First-principles data

ordered Mg0.5Zn0.5S0.25Se0.75 in R3m, lattice fixed to that of Cd2Zn2SSe3 | r²SCAN | mean electron effective mass 0.18 m_e
Ta5Sn3 in I4/mcm | r²SCAN | volume 19.1 Å³/atom
PdIn2F5 (palladium indium fluoride) in P4/mmm, (001)-plane biaxial strain: +1% | r²SCAN | strain normal to the (001) plane -0.276 %
Sm-Mn-Sn compound SmMn2Sn2 in I4/mmm | r²SCAN (remark: not the ground state) | net magnetic moment 2.76 μB/atom
BiTe (bismuth telluride) in P4/mmm | r2SCAN+D3(BJ) | density of states within about 0.4 eV of the Fermi level 0.478 states/eV per atom
PbZnSe2 (lead zinc selenide) in P4/mmm | r²SCAN | density of states within about 0.2 eV of the Fermi level 0.297 states/eV per atom
MoP2 (molybdenum phosphide) in Cmc21, ε_[100] = -0.75%, uniaxial | r²SCAN | lattice constant a 3.139 Å | lattice constant b 11.21 Å | lattice constant c 5.012 Å | density 5.948 g/cm³ | mean distance to the nearest neighbour 2.266 Å | shortest distance from P to its first shell of neighbours 2.161 Å; vs measured: MoP2 (Cmc21): a = 3.145, b = 11.184, c = 4.984 Å (X-ray powder diffraction, on the paper's own axes)
Ag2LiSbS4 in I-42m | WC (remark: doubtful: it includes the strain energy of another functional's geometry) | formation energy -0.34 eV/atom
rhombohedral KNbO3, (11-20)-plane biaxial strain: -4.5% | HSE06 (remark: doubtful) | hole mass (harmonic mean over directions) 1.414 m_e
Cr-Ir compound Cr5Ir in P4/mmm, P = 4 GPa | GGA-PBEsol (remark: doubtful) | net magnetic moment 0.08 μB/atom
cubic perovskite TlNiF3, (110)-plane biaxial strain: -1% | HSE06 | density 7.701 g/cm³ | mean distance to the nearest neighbour 2.215 Å | shortest distance from Ni to its first shell of neighbours 2.038 Å | longest distance from Ni to its first shell of neighbours 2.058 Å | strain normal to the (110) plane 0.869 %
Co-Ir-Pt-Al compound CoIrPt4Al8 in C2/m, (010)-plane biaxial strain: -0.8% | HSE06 | volume 14.6 Å³/atom
ordered NbS0.5Se0.5Te in P3m1, (0001)-plane biaxial strain: +1% | r²SCAN | calculated band gap 0.00 eV
FeAl4 in I4/m | HSE06 | volume 13.8 Å³/atom
Ba-Cu-Sn compound BaCuSn2 in Cmcm | PET-OMat-S (machine-learned potential) | volume 28.0 Å³/atom
PbZn4Se2Te3 in C2/m, P = 1.5 GPa | GGA-PBEsol | calculated band gap 0.00 eV
Fe-Ni compound FeNi7 in P-6m2 | HISS | density of states within about 0.2 eV of the Fermi level 0.236 states/eV per atom | spin polarisation near the Fermi level -0.43 % | largest spin moment on one atom 3.454 μB
Sc-Hf-Ni-Al compound ScHfNi4Al2 in P-6m2 | r²SCAN | density of states within about 0.2 eV of the Fermi level 0.701 states/eV per atom | shear modulus (Hill average) 58.39 GPa | Young's modulus (Hill average) 154.5 GPa | elastic constant C11 237.1 GPa | elastic constant C12 115.4 GPa | elastic constant C13 101.0 GPa
Sc4SbTe3 in P2/c | MS-B86bl (remark: doubtful: it includes the strain energy of another functional's geometry) | energy relative to the I4/mmm order -0.690 meV/atom
Sr-Au-Pb compound Sr2Au6Pb in Fm-3m | r²SCAN | density 11.62 g/cm³ | mean distance to the nearest neighbour 2.934 Å | lattice constant a 9.633 Å | mean distance from the Pb site to its 6 nearest neighbours 2.793 Å
ordered Sn0.5Si0.375Ge0.125 in P3m1, (0001)-plane biaxial strain: +0.75% | HSE06 | lattice constant a 4.292 Å | lattice constant c 13.88 Å | density 4.737 g/cm³ | mean distance to the nearest neighbour 2.498 Å | shortest distance from Sn to its first shell of neighbours 2.618 Å | longest distance from Sn to its first shell of neighbours 2.846 Å
CoIr5Si3 in I-4m2 | r²SCAN | density of states within about 0.2 eV of the Fermi level 0.869 states/eV per atom
CuPbH6 in R-3m | r²SCAN | density 6.303 g/cm³ | mean distance to the nearest neighbour 1.687 Å | lattice constant a 4.389 Å | lattice constant c 13.11 Å | mean distance from the Cu site to its 6 nearest neighbours 1.561 Å
Ba2Pd2TeSeO12 in C2 | r²SCAN | formation energy -1.40 eV/atom
CdGe2Br6 in C2/m | r2SCAN+rVV10 | density 4.667 g/cm³ | mean distance to the nearest neighbour 2.797 Å | lattice constant b 3.991 Å | lattice constant c 7.834 Å | β of the conventional cell 101.6 ° | mean distance from the Cd site to its 6 nearest neighbours 2.790 Å
TaP (tantalum phosphide) in I41md, ε_[110] = +0.8%, uniaxial | OFR2 | energy relative to the unstrained cell 1.112 meV/atom | uniaxial stress, positive in tension 3.095 GPa
C10H6Ga2F4N4 in C2/m | LDA (remark: doubtful: it includes the strain energy of another functional's geometry) | formation energy -0.41 eV/atom
ScAl3BN5 in Cm, lattice fixed to that of GaAl3BN5 | HSE06 | calculated smallest direct gap 3.794 eV
Ag-Cu compound AgCu5 in R32 | r²SCAN | density of states within about 0.2 eV of the Fermi level 0.315 states/eV per atom
Ag2CdSnTe4 (silver cadmium tin telluride) in I-42m, [001] axis strained by +2%, remaining dimensions unchanged | M11 | calculated smallest direct gap 4.480 eV | median energy of the optical transitions 8.446 eV
LiCdI3 in C2/m, -0.8% uniaxial strain along [100] | rev-vdW-DF2 | volume 36.9 Å³/atom
TiRuSi (titanium ruthenium silicide) in Pnma, ε_[010] = -1%, uniaxial | r²SCAN | volume 14.4 Å³/atom; vs measured: unstrained TiRuSi (Ima2): volume = 14.16 Å³/atom (diffraction)